Ga4N3As (P3m1), (10-10) plane strained biaxially by +3%; r2SCAN; electronic density of states near the Fermi level (within about 0.2 eV): 0.087 states/eV per atom; average in-plane normal stress (+ tensile, − compressive): 7.369 GPa
LiCa3Ru2Ga6 (R3m); r2SCAN; atomic volume: 18 Å3/atom
nine-layer rhombohedral BaRuO3; r2SCAN (remark: without LO-TO splitting); highest-frequency Γ mode without LO–TO splitting: 645 cm⁻¹; vs experimental value: highest zone-centre phonon 625 cm⁻¹ (9-layer polytype, single crystal, 300 K, Raman scattering)
Sn2TaNbO7 (Cm), uniaxial strain ∥ [001]: +2%; r2SCAN; strain averaged over the two transverse directions: -0.586 %
anti-CdI2-type Ta2C, (11-20) plane strained biaxially by +1.6%; LDA; atomic volume: 14 Å3/atom; vs experimental value: unstrained Ta2C (P-3m1): volume 13.77 Å³/atom (293 K, diffraction)
La2RhSe (P4/mmm); r2SCAN+SOC; atomic volume: 27 Å3/atom
La2RhGa (P4/mmm); WC; atomic volume: 24 Å3/atom
Sn2STe3 (P-3m1); HSE06; theoretical band gap Eg: 0.0 eV
rutile HfO2 (P42/mnm), pressurized to 2.5 GPa; HSE06; theoretical Eg (direct): 5.691 eV; vs experimental value: HfO2 (phase not stated) at ambient pressure: smallest direct gap 5.9 eV
CsCaTlF4 (I4mm); r2SCAN; electron effective mass m*: 0.77 mₑ
VIr2Rh (P4/mmm), (110) plane strained biaxially by +1%; optB88-vdW (remark: without LO-TO splitting); highest-frequency Γ mode without LO–TO splitting: 206 cm⁻¹
MgZr2Zn (P4mm); PBEsol; electrical resistivity at 300 K: 44 μΩ cm
Na2HPS4 (Cm); PBEsol; S-wave velocity of the polycrystalline material: 1.651 km/s; θD from elastic constants: 195.9 K
CdRuNiPb (F-43m); HSE06; theoretical band gap Eg: 0.0 eV
NbW3Ti2C3 (P3m1); r2SCAN; formation energy per atom: -0.4 eV per atom
BeZn4S4Te (R3m); PBEsol+U; atomic volume: 19 Å3/atom
Cr3Si (Fm-3m), on the lattice of Co3Si; r2SCAN (remark: doubtful); theoretical band gap Eg: 0.0 eV; vs experimental value: unstrained Cr3Si (A15, Pm-3n): band gap 0 eV (metallic, no gap)
TiRh5 (Cmmm), pressurized to 15 GPa; HSE06; electronic density of states near the Fermi level (within about 0.2 eV): 0.632 states/eV per atom
In2Ga3P3Bi2 (R3m); r2SCAN; frequency of the lowest Γ-point optical mode (negative values denote imaginary frequencies): 20.07 cm⁻¹
Fe6AlGaSi4 (I4/mmm), uniaxial strain ∥ [001]: +3%; r2SCAN; frequency of the lowest Γ-point optical mode (negative values denote imaginary frequencies): 146.3 cm⁻¹
Ba2TiMnSe6 (P-3m1), (0001) plane strained biaxially by +2.25%; PBEsol (remark: not the ground state; without LO-TO splitting); highest-frequency Γ mode without LO–TO splitting: 293 cm⁻¹
Ti2Ag3 (C2/m); AM05; electronic density of states near the Fermi level (within about 0.2 eV): 1.111 states/eV per atom; DOS spin polarization near EF: 19.55 %; maximum site-projected spin moment: 0.880 μ_B
Al2TaNbO8 (Immm); AM05; electron effective mass m*: 0.87 mₑ
NaLiTiF6 (P312); r2SCAN; atomic volume: 11 Å3/atom